WHf₂SSe₅ in Cm, at the lattice parameters of VHf₂SSe₅ by LDA -> density of states within about 0.2 eV of the Fermi level 0.507 states/eV per atom
Rb₃ClBr₂ in P-3m1 by SevenNet-l3i5 (machine-learned potential) -> formation energy -1.89 eV per atom
ScKS₂O₈ in C2/m by HSE06 -> calculated band gap 6.43 eV
YScO₃ in Pnma, -3% axial strain in the [001] direction by HSE12s -> onset of strong absorption (10 per μm) 7.062 eV, reflectance at 589 nm 10.80 %, refractive index at 589 nm 1.979, extinction coefficient at 589 nm 0.000, refractive index at 193 nm 2.444, extinction coefficient at 193 nm 0.000
SrTaH7 in P21/m by LDA -> calculated band gap 1.26 eV
Pb₇Se₃Te₄ in R-3m, +0.8% axial strain in the [0001] direction by PBEsol -> hole mass (harmonic mean over directions) 0.105 m_e, energy relative to the unstrained cell 0.257 meV/atom, uniaxial stress, positive in tension 0.344 GPa
D022 NbPd₃ in I4/mmm by r2SCAN -> reflectance at 589 nm 53.88 %, refractive index at 589 nm 4.734, extinction coefficient at 589 nm 2.860, refractive index at 193 nm 0.940, extinction coefficient at 193 nm 2.278
CClN in I4mm by optB88-vdW -> volume 22.2 Å³ per atom; vs measured: CClN (Pmmn): volume = 21.63 Å³/atom (diffraction)
LiHTe in Pmc2₁, biaxial ε_∥ = +0.75%, (100) plane by MACE-MPA-0 (machine-learned potential) -> energy relative to the unstrained cell 0.160 meV/atom, mean in-plane stress, positive in tension 0.143 GPa
VMoCr₂C₂ in Pm by SevenNet-l3i5 (machine-learned potential) -> lowest optical phonon at the zone centre (negative if imaginary) 97.87 cm⁻¹
FePd₂Ga in P4/mmm by PBEsol -> calculated band gap 0.00 eV
FeCo2Pt5 in Cmmm by SevenNet-0 (machine-learned potential) -> shear modulus (Hill average) 50.74 GPa, Young's modulus (Hill average) 140.8 GPa, Poisson's ratio (Hill average) 0.388, longitudinal speed of sound in a polycrystal 4.054 km/s, transverse speed of sound in a polycrystal 1.735 km/s, elastic Debye temperature 241.3 K
BAlSb2 in Cm by PBEsol -> calculated band gap 0.00 eV
HfNi4Hg in F-43m by SevenNet-l3i5 (machine-learned potential) -> formation energy -0.31 eV per atom
LaNiO₆I in P312 by HISS -> volume 13.3 Å³ per atom
Ni₃Cu₃Ga₂ in Pmmm by r²SCAN+SOC -> calculated band gap 0.00 eV